Calculated properties

Q: What does PBEsol give for magnesium metatitanate (space group C2/m, no. 12) (+1.5% biaxial strain parallel to (001)) (remark: without LO-TO splitting)?
A: The highest zone-center phonon is 817 cm⁻¹.
Experimentally, unstrained MgTiO3 (R-3) has a highest zone-centre phonon of 714 cm⁻¹ (powder, 293 K, Raman spectroscopy).

Q: What does PET-MAD-S 1.6 (machine-learned potential) give for Ca4Al6O13 (space group I-43m) (-3% biaxial strain in the (001) plane)?
A: The volume is 14 Å³ per atom.
As measured, unstrained Ca4Al6O13 (I-43m) has a volume of 15.12 Å³/atom (diffraction).

Task: estimate the PBEsol result for Li$_2$PtCd (space group F-43m, no. 216).
Answer: lowest optical phonon at the zone centre (negative if imaginary) 133.6 cm⁻¹

Task: estimate the PBEsol result for AlInN$_2$ (space group P3m1, no. 156) (remark: doubtful).
Answer: static dielectric constant 11

Task: estimate the Stillinger-Weber (force field) result for hexagonal zinc(II) sulfide.
Answer: shear modulus (Hill average) 22.24 GPa, Young's modulus (Hill average) 61.03 GPa, elastic constant C11 111.2 GPa, elastic constant C12 64.93 GPa, elastic constant C13 63.09 GPa and elastic constant C33 111.2 GPa
Experimentally, it has a shear modulus of 33.3 GPa (single crystal), a Young's modulus of 87.3 GPa (single crystal), a C11 of 122 GPa (single crystal, ultrasonic), a C12 of 66.3 GPa, a C13 of 50.9 GPa and a C33 of 140.8 GPa.

Q: What does PBE give for SnGeO$_4$ (space group Cmmm, no. 65) (-1.5% uniaxial deformation along [010])?
A: The longest distance from O to its first shell of neighbours is 2.074 Å and the mean transverse strain is 0.129 %.

Task: estimate the SevenNet-0 (machine-learned potential) result for BaPbSn$_2$O$_6$ (space group I-42m, no. 121) (-1.5% biaxial strain parallel to (001)).
Answer: volume 14 Å³ per atom

Task: estimate the PBEsol result for Fe$_3$Co (space group Pm-3m, no. 221) (remark: doubtful).
Answer: density of states within about 0.2 eV of the Fermi level 1.567 states/eV per atom, mean Fermi velocity 3.238 10⁵ m/s and Drude plasma energy (mean over directions) 7.358 eV

Task: estimate the AM05 result for TaWMoRu (space group F-43m, no. 216) (+3% biaxial strain parallel to (001)).
Answer: volume 16 Å³ per atom

Task: estimate the r2SCAN result for a sheet of Pb$_2$Sn$_2$I$_7$Br (isotropic in-plane strain of +4%) (remark: doubtful).
Answer: ionization energy 6.4 eV

Task: estimate the PBE result for Sc$_3$AlN$_4$ (space group Cmmm, no. 65).
Answer: bulk modulus 202 GPa

Task: estimate the LDA result for NaKNb2O6 (space group R3).
Answer: calculated band gap 2.0 eV

Task: estimate the MACE-MPA-0 (machine-learned potential) result for sinoite (disilicon dinitride oxide).
Answer: volume 12 Å³ per atom
Experimentally, it has a volume of 11.82 Å³/atom (diffraction).

Q: What does vdW-DF-cx give for Ni$_2$PI (space group P-6m2, no. 187)?
A: The density of states within about 0.2 eV of the Fermi level is 0.815 states/eV per atom, the mean Fermi velocity is 3.417 10⁵ m/s, the shear modulus (Hill average) is 15.90 GPa, the Young's modulus (Hill average) is 45.26 GPa, the elastic constant C11 is 132.9 GPa and the elastic constant C12 is 98.54 GPa.

Task: estimate the SevenNet-0 (machine-learned potential) result for NiAuAg2In2 (space group P3m1).
Answer: lowest optical phonon at the zone centre (negative if imaginary) 30.28 cm⁻¹

Q: What does PBE give for Ga$_5$N$_2$As$_3$ (space group I-4m2, no. 119)?
A: The volume is 19 Å³ per atom.

Task: estimate the PBE result for GaAlN$_2$ (space group P3m1, no. 156) (+3% biaxial strain parallel to (0001)).
Answer: hole mass (harmonic mean over directions) 0.576 m_e

Q: What does PBEsol give for SnGe2SiO8 (space group Immm)?
A: The formation energy is -2.0 eV per atom.

Q: What does PBE give for Hf2TiVO8 (space group P2/m)?
A: The magnetic moment is 0.1 μB per atom.

Q: What does LDA (VWN) give for L10 NiCu (space group P4/mmm, no. 123) (remark: doubtful)?
A: The density of states within about 0.2 eV of the Fermi level is 1.122 states/eV per atom.

Q: What does PET-MAD-S 1.6 (machine-learned potential) give for ScInAl$_4$N$_6$ (space group Cm, no. 8) ((010) plane strained biaxially by +1.5%, remaining dimensions unchanged)?
A: The energy relative to the unstrained cell is 6.528 meV/atom and the mean in-plane stress, positive in tension is 5.835 GPa.

Task: estimate the RPBE result for HfTaN2 (space group P-6m2).
Answer: density of states within about 0.2 eV of the Fermi level 0.334 states/eV per atom and mean Fermi velocity 4.788 10⁵ m/s

Task: estimate the PBEsol result for Ca$_6$SnGeO$_2$ (space group P4/mmm, no. 123) (+1.2% biaxial strain parallel to (001)).
Answer: energy relative to the unstrained cell 2.494 meV/atom and mean in-plane stress, positive in tension 1.657 GPa

Task: estimate the GW (G0W0 from PBE) result for 3C-silicon carbide.
Answer: calculated smallest direct gap 5.617 eV
Experimentally, it has a smallest direct gap of 6.0 eV (cubic, 300 K).